DFT results

r2SCAN+D4 gives GaSbTe (R-3m, No. 166) a cell volume per atom of 33 A^3/atom. DFT (r2SCAN) gives In6TeO12 (R-3, No. 148) a cell volume per atom of 12 A^3/atom. DFT (r2SCAN) gives the lithium aluminum sulfide LiAl5S8 (F-43m, No. 216) a cell volume per atom of 18 A^3/atom. r2SCAN+U+rVV10 gives the nickel chromium oxide Ni6CrO8 (P-4m2, No. 115) a cell volume per atom of 10 A^3/atom. r2SCAN+U gives Cu2TiO4 (I41/a) a cell volume per atom of 9 A^3/atom. r2SCAN+D4 gives Hf2Zr2C3Cl2 (P-3m1, No. 164) a cell volume per atom of 16 A^3/atom. r2SCAN+rVV10 gives ordered Sn0.5Ge0.5O2 (Cmmm, No. 65) a cell volume per atom of 11 A^3/atom. r2SCAN+D3 predicts that the barium cadmium tantalum oxide Ba2CdTaO6 (Fm-3m, No. 225) has a cell volume per atom of 15 A^3/atom. DFT-PBEsol predicts that Hf2TiPt3Zn3 intermetallic (Cmcm, No. 63) has a cell volume per atom of 16 A^3/atom. r2SCAN+rVV10 gives the copper chloride CuCl2 (Pnnm, No. 58) a cell volume per atom of 21 A^3/atom. In experiments on CuCl2 (C2/m), the volume is 21.92 Å³/atom (diffraction). DFT-PBEsol gives Li6Pd2H7 (Fm-3m) a cell volume per atom of 8 A^3/atom. DFT (r2SCAN) gives LiHf2ZrN4 (P4/mmm) a cell volume per atom of 11 A^3/atom. r2SCAN+rVV10 predicts that 2H-WSe2 (P63/mmc, No. 194) has a cell volume per atom of 21 A^3/atom. As measured, it has a volume of 20.26 Å³/atom (diffraction). hybrid DFT (HSE06) predicts that LuAlO3 (P63/mmc) has a cell volume per atom of 11 A^3/atom. DFT-PBEsol predicts that NaCaGa4P4 (P-3m1) has a cell volume per atom of 21 A^3/atom. r2SCAN+U gives the sodium copper gold oxide Na2CuAuO4 (P2/m, No. 10) a cell volume per atom of 12 A^3/atom.